First-principles data

compound, space group, experiment, theory, volume [Å³/atom]
VTaMgO6, Cm, -, DFT (PBEsol), 11.6
HfSiO4, I41/amd, volume 10.73 Å³/atom (diffraction), DFT (PBEsol), 10.8
La4Mg3Ge, P4/mmm, -, PET-MAD-S 1.6 (machine-learned potential), 30.3
In2Ni2Sr, C2/m, -, r2SCAN+rVV10, 21.0
PtTiSn2S4Te4, Cm, -, r2SCAN meta-GGA, 26.8
Cd3ZnSTeSe2, Amm2, -, PET-OMat-S+D3(BJ) (machine-learned potential), 27.6
Tl3Cs2Cl5, C2/m, -, DFT (PBEsol), 35.6
ScLiI4, C2/m, -, DFT-LDA, 31.2